Calculated properties

Compound & Symmetry & Case & measured & Functional & Cell volume per atom [Å3/atom] \\
\hline
LuAl3O6 & R3 & - & - & PBE & 9.8 \\
Hg2SeTe & P3m1, #156 & +3% strain applied along the [11-20] axis & - & SevenNet-0 (machine-learned potential) & 34.1 \\
FeAsS & P21/c, #14 & - & volume = 14.62 Å³/atom (diffraction) & PBEsol & 13.8 \\
TaNb2Ru9 & Cmmm, #65 & ε_biax = +0.8% in the (100) plane & - & PBEsol & 14.4 \\
HfSi5N8 & R-3m & - & - & PBEsol & 9.2 \\
Sn4S2SeTe & I-4m2, #119 & - & - & MACE-MPA-0 (machine-learned potential) & 27.8 \\
TiS & P63/mmc, #194 & +0.5% strain applied along the [0001] axis & unstrained TiS (P63/mmc): volume = 15.18 Å³/atom (diffraction) & PBE & 14.9 \\
Ga4B3P7 & Cm, #8 & - & - & PBE & 16.5 \\
ZrGe3O8 & Cmmm, #65 & - & - & PBE & 10.6 \\
InAl3Sb4 & Pmm2, #25 & ε_biax = -2.25% in the (100) plane & - & PBE+D3(BJ) & 29.8 \\
Cr2AlB2 & Cmmm, #65 & ε_biax = +0.5% in the (100) plane & - & PET-OMat-S (machine-learned potential) & 9.5 \\
Pt5PdGe2Si & Amm2 & +2.4% biaxial strain in the (001) plane & - & PBEsol & 15.1 \\